Simulation summary

| Formula | Space group | Case | Method | V/N [Å^3/atom] | experiment |
|---|---|---|---|---|---|
| Ba4AlFeNb2O12 | Amm2 | +1.5% uniaxial strain along [010] | PBE | 13.6 | - |
| orthorhombic GePbCSn | Pmm2, orthorhombic | - | PBE | 24.4 | - |
| cubic Laves phase TiCo2 | - | - | EAM (force field) | 13.1 | volume = 12.55 Å³/atom (diffraction) |
| monoclinic Pd2NiPtGe4 | Pm, monoclinic | ε_biax = -3% in the (100) plane | PBEsol | 14.9 | - |
| MoReSe4 | P-6m2 | - | rVV10 | 21.5 | - |
| monoclinic Ta2Nb3N5 | C2/m, monoclinic | at a pressure of 4 GPa | PET-OMat-S (machine-learned potential) | 10.8 | - |
| tetragonal K2MnF4 | I4/mmm, tetragonal | ε_biax = +1% in the (001) plane | SevenNet-l3i5+D3(BJ) (machine-learned potential) | 17.1 | - |
| Sn3GeTe4 | R3m | -2.4% biaxial strain in the (10-10) plane | PET-OMat-S (machine-learned potential) | 31.8 | - |
| ZnHgSeTe | R3m | - | PBE+D3(BJ) | 29.2 | - |
| MnVAsSb | P3m1 | - | PBEsol | 17.0 | - |
| Fe3Cu3Sn2 | P-6m2 | - | PBE | 14.3 | - |
| monoclinic GeSiO4 | P2_1, monoclinic | - | MACE-MPA-0 (machine-learned potential) | 16.5 | - |
| tetragonal Ba2AlSbO6 | P4/mmm, tetragonal | - | r2SCAN | 12.9 | - |
| monoclinic LaScTa2O8 | Cm, monoclinic | ε_biax = -1% in the (001) plane | MACE-MPA-0 (machine-learned potential) | 13.7 | - |
| orthorhombic SnS | Pnma, orthorhombic | - | PBEsol | 23.4 | volume = 24.19 Å³/atom (diffraction) |
| GeSnO3 | Pm-3m | - | WC | 12.8 | - |